Computed values

## Cu2GeHgS2Se2(110) slab (Fmm2, orthorhombic), 14.0 Å thick
HSE12 results
calculated E_gap: 0.58 eV

## Ca2O3Zn(100) slab (Cmc2_1, orthorhombic), 11.2 Å thick
HSE06 results
calculated E_gap: 3.15 eV

## GeSiTi4(101) slab (P4/mcc, tetragonal), 9.6 Å thick
r²SCAN+SOC results
calculated E_gap: 0.00 eV

## C2GeNb4Si(11-20) slab (P-6m2, hexagonal), 6.4 Å thick
HISS results
calculated E_gap: 0.00 eV

## Pt8Ag (P-31m)
r²SCAN+SOC results
calculated E_gap: 0.00 eV

## Co4FeNi3 (Pm, monoclinic)
BEEF-vdW results
calculated E_gap: 0.00 eV

## CClO2Pb(110) slab (C2/m, monoclinic), 12.4 Å thick
r2SCAN results
calculated E_gap: 3.46 eV

## Sc3CAs (Cmcm)
HSE06 results
calculated E_gap: 0.00 eV

## AlNbW2 (Immm, orthorhombic)
HISS results
remark: doubtful: it relaxed to a cell whose proportions differ from the given one's by over 8%
calculated E_gap: 0.00 eV

## HfVSe4 (P21/m), sheet, 1 layer
rVV10 results
calculated E_gap: 0.00 eV

## Ge6Mn6Y(10-11) slab (P6/mmm, hexagonal), 3.9 Å thick
PBEsol+SOC results
calculated E_gap: 0.00 eV

## As2Cd(001) slab (P2_1/c, monoclinic), 4.1 Å thick
r2SCAN results
calculated E_gap: 0.76 eV
measured: bulk As2Cd (I4122): band gap 1.0 eV (298 K)

## AgSnTe3Y(100) slab (P2_1/m, monoclinic), 8.5 Å thick
PBEsol results
calculated E_gap: 0.41 eV

## IrTa(001) slab (Pmma, orthorhombic), 4.8 Å thick
HSE06 results
calculated E_gap: 0.00 eV

## TlAlMo2O8 (P-3m1)
HSE06 results
calculated E_gap: 5.26 eV

## C2TaZr(010) slab (Pmmn, orthorhombic), 9.1 Å thick
PBEsol results
calculated E_gap: 0.00 eV

## Sb2SnZn (I-42d, tetragonal)
sX-LDA results
calculated E_gap: 0.40 eV
measured: band gap 0.4 eV (chalcopyrite, 298 K)

## Al3Ge2Mg3Zn (P-62m, hexagonal)
HSE06 results
calculated E_gap: 0.00 eV

## Ge4NP7 (R3, rhombohedral)
HSE06 results
calculated E_gap: 0.00 eV

## AgAu4Pt(010) slab (Cmc2_1, orthorhombic), 14.8 Å thick
r²SCAN+SOC results
calculated E_gap: 0.00 eV

## HfS3SeTa (Pm, monoclinic)
r2SCAN results
calculated E_gap: 0.00 eV

## AuCaLaPd(110) slab (F-43m, cubic), 10.2 Å thick
HSEsol+SOC results
calculated E_gap: 0.00 eV

## fergusonite LaNbO4 (C2/c), (110) surface, 4.9 Å film
HSE06 results
calculated E_gap: 5.77 eV
measured: bulk LaNbO4 (monoclinic fergusonite, C2/c): band gap 4.35 eV (powder, UV-vis diffuse reflectance)

## Sb4Te3(11-20) slab (R-3m, rhombohedral), 10.8 Å thick
HSE06 results
calculated E_gap: 0.00 eV